Simulation summary

Calculations on rhombohedral Mg4Li3Ge (#166) with HSE06 yield a calculated energy gap of 0.00 eV.

Calculations on tetragonal HfIr2NiGe2 (#115) with MS1 yield a DOS within ~0.2 eV of E_F of 0.697 states/eV per atom.

Calculations on trigonal Ba2SrZr2HfO9 (#164) with SevenNet-0 (machine-learned potential) yield a lowest Γ-point phonon frequency excluding acoustic modes (imaginary reported as negative) of -90.58 cm-1.

With r2SCAN, we obtain for Pt2Pd3Si4 (P3m1) (at 2.5 GPa) a lattice parameter a of 3.586 angstrom, a c-axis lattice parameter of 12.81 angstrom, a crystallographic density D_x of 9.568 g/cc, an average nearest-neighbor distance ⟨d_NN⟩ of 2.384 angstrom, a min. Si–1NN distance of 2.318 angstrom and a d_max from Si to its first coordination shell of 2.551 angstrom.

With LDA, we obtain for HgSnSe (R3m) a calculated energy gap of 1.18 eV.

With mBJ, we obtain for monoclinic C (#12) (uniaxially strained by +0.5% along [100]) a directionally averaged hole effective mass (harmonic mean) of 0.543 m_0. In experiments on unstrained C (diamond, Fd-3m), the hole mass is 0.75 m_e (298 K).

With r2SCAN, we obtain for rhombohedral VPt2Al4 (#166) (remark: not the ground state) a crystallographic density D_x of 8.426 g/cc, an average nearest-neighbor distance ⟨d_NN⟩ of 2.551 angstrom, a lattice parameter a of 4.270 angstrom, a c-axis lattice parameter of 20.55 angstrom and a mean bond length between the V site and its 14 nearest neighbours of 2.803 angstrom.

With N12, we obtain for monoclinic Sn3Pb3STe5 (#8) (biaxial ε_∥ = -1.6%, (001) plane) a calculated minimum direct band gap of 0.428 eV.

With PBEsol, we obtain for CoTi2S4 (C2/m) a crystallographic density D_x of 4.534 g/cc, an average nearest-neighbor distance ⟨d_NN⟩ of 2.305 angstrom, a lattice parameter a of 12.29 angstrom, a b-axis lattice constant of 3.312 angstrom, a c-axis lattice parameter of 5.712 angstrom and an angle β between the conventional lattice vectors a and c of 116.9 degrees. In experiments on it, b = 3.404 Å (neutron powder diffraction, on the paper's own axes).

Calculations on rhombohedral In4Ga3N2As5 (#160) with PET-OMat-S (machine-learned potential) yield a formation energy per atom of -0.02 eV atom⁻¹.

Calculations on trigonal Ru3CuAl2 (#156) with HSE06 yield a formation energy per atom of -0.14 eV atom⁻¹.

With r2SCAN, we obtain for tetragonal WCo3Si5 (#119) a calculated energy gap of 0.00 eV.

Calculations on CdIn2HfO6 (P-6m2) with r2SCAN+rVV10 yield a DOS within ~0.2 eV of E_F of 0.104 states/eV per atom.

Calculations on cubic LaAlF6 (#225) (uniaxially strained by -2% along [110]) with PBEsol yield a volume per atom of 17.6 A^3/atom.

With PET-OMat-S (machine-learned potential), we obtain for triclinic CaGe2O5 (biaxial ε_∥ = -1.5%, (001) plane) a volume per atom of 11.6 A^3/atom. In experiments on unstrained CaGe2O5 (P-1), the volume is 11.35 Å³/atom (diffraction).

Calculations on monoclinic Pt2Ni3B2 (#12) (at a pressure of 1.5 GPa) with r2SCAN yield a reflectivity at 589 nm of 58.90 %, a refractive index at 589 nm of 2.548, an imaginary refractive index (589 nm) of 3.494, a refractive index at 193 nm of 1.839 and an imaginary refractive index (193 nm) of 1.653.

Calculations on ZrSe3 (P21/m) (+0.8% uniaxial strain along [001]) with HSE06+D3 yield a d_max from Zr to its first coordination shell of 2.870 angstrom and a mean ε_trans of -0.102 %.

Calculations on tetragonal Ta5Fe4Cu (#123) (in the Hf5Fe4Cu lattice) with HSEsol yield a DOS within ~0.2 eV of E_F of 0.619 states/eV per atom, a degree of spin polarisation around E_F of 9.67 % and a maximum spin magnetic moment on a single atom of 2.469 μ_B.

With PBEsol, we obtain for orthorhombic PbTiSe3 (#38) (remark: doubtful) an electron effective mass m* of 1.07 m_0.

Calculations on LaCoBi2 (P4/nmm) with MACE-MPA-0 (machine-learned potential) yield a lowest Γ-point phonon frequency excluding acoustic modes (imaginary reported as negative) of -37.10 cm-1.

With optB88-vdW, we obtain for B2 MnRh a DOS within ~0.2 eV of E_F of 0.772 states/eV per atom, an avg. Fermi velocity v_F of 3.998 10⁵ m/s, a degree of spin polarisation around E_F of 75.34 % and a maximum spin magnetic moment on a single atom of 3.371 μ_B. When MnRh (tetragonal CuAu (L1_0) type, P4/mmm) is measured, the ordered moment is 2.3 μB (for Mn, 77 K, neutron diffraction).

With PET-OMAD-S (machine-learned potential), we obtain for Cd2Zn3S4Te (R3m) an elastic stiffness coefficient c44 of 15.35 GPa, a Voigt-Reuss-Hill Poisson ratio ν_VRH of 0.350, a longitudinal sound velocity v_l (polycrystalline) of 4.213 km s⁻¹, a polycrystalline transverse sound velocity of 2.026 km s⁻¹ and an elastic-constant Debye temperature T_D of 238.9 K.

With r2SCAN, we obtain for trigonal MoSbF6 (#147) (remark: not the ground state; doubtful: it includes the strain energy of another functional's geometry) a formation energy per atom of -2.47 eV atom⁻¹.

With PET-MAD-S 1.6 (machine-learned potential), we obtain for TaPt6Sn (P4/mmm) an elastic stiffness coefficient c44 of 64.32 GPa, a Voigt-Reuss-Hill Poisson ratio ν_VRH of 0.332, a longitudinal sound velocity v_l (polycrystalline) of 3.776 km s⁻¹, a polycrystalline transverse sound velocity of 1.893 km s⁻¹ and an elastic-constant Debye temperature T_D of 250.5 K.